DFT results

- ordered Sc0.25In0.25Al0.5N [R-3m], -3.6% isotropic strain within the (0001) plane: PBEsol theoretical VBM–CBM gap 1.1 eV
- LiNbO2 [P63/mmc], +0.8% biaxial strain in the (11-20) plane: r2SCANh theoretical VBM–CBM gap 2.3 eV
- silver lanthanum molybdate [I-4], +1.5% isotropic strain within the (001) plane: DD-RSH-CAM theoretical VBM–CBM gap 5.5 eV
- CaTi2Pt2 [I4/mmm], on the lattice of CaZr2Pt2: rVV10 theoretical VBM–CBM gap 0.0 eV
- dinickel boride [C2/m]: optB86b-vdW+SOC theoretical VBM–CBM gap 0.0 eV [measured: Ni2B (I4/mcm): band gap 0 eV (metallic, no gap)]
- MgHfF6 [R-3]: HSE06 theoretical VBM–CBM gap 9.7 eV
- ScPtCuIn [F-43m]: HSE06 theoretical VBM–CBM gap 0.0 eV
- NiAu2In [P4/mmm]: HSE06 theoretical VBM–CBM gap 0.0 eV
- RbHS [Cmcm]: AM05 theoretical VBM–CBM gap 3.1 eV
- NbB2 [Pmmn], on the lattice of WB2: r2SCAN theoretical VBM–CBM gap 0.0 eV [measured: unstrained NbB2 (AlB2 type, P6/mmm): band gap 0 eV (a metal, no gap)]
- ordered Al0.5Ga1.5Se3 [Cm]: r2SCAN theoretical VBM–CBM gap 2.3 eV
- NaAg3SiSe4 [P-43m], cell parameters taken from NaAg3TiSe4: HISS theoretical VBM–CBM gap 1.7 eV
- CsIrTe2 [R-3m]: DD-r2SCANH theoretical VBM–CBM gap 1.6 eV
- CdBe7S5Se3 [P3m1], +1.5% isotropic strain within the (0001) plane: HSE06 theoretical VBM–CBM gap 3.0 eV
- silver antimony sulfide [Pnma]: DD-r2SCANH theoretical VBM–CBM gap 1.9 eV [measured: AgSbS2 (miargyrite, monoclinic, Cc): band gap 1.72 eV (powder, diffuse reflectance spectroscopy)]
- Cs3Ag3P2 [R-3m]: HSE06 theoretical VBM–CBM gap 2.1 eV
- Lu2MoO6 [I-42m]: LDA theoretical VBM–CBM gap 3.5 eV
- nickel titanium [Pmma], cell parameters taken from TiPd: HSE06 theoretical VBM–CBM gap 0.0 eV [measured: unstrained TiNi (phase not stated): band gap 0 eV (metallic, no gap)]
- perovskite potassium magnesium trifluoride [Pm-3m]: HSE06 theoretical VBM–CBM gap 9.5 eV
- Mg2CoCu3 [R-3m]: HISS theoretical VBM–CBM gap 0.0 eV
- orthorhombic SrCuO2, +2.4% shear, axes [010] and [001]: HSE06 theoretical VBM–CBM gap 0.0 eV [measured: unstrained SrCuO2 (Cmcm): band gap 1.42 eV (single crystal, 300 K, polarized absorption)]
- CsCdTlF4 [I4mm], cell parameters taken from CsMgTlF4: GW (G0W0@PBEsol) theoretical VBM–CBM gap 5.5 eV
- SrMgIn4Pd2 [Immm]: HISS theoretical VBM–CBM gap 0.0 eV
- LuCuSi [P63mc], +2% isotropic strain within the (0001) plane: HSE06 theoretical VBM–CBM gap 0.0 eV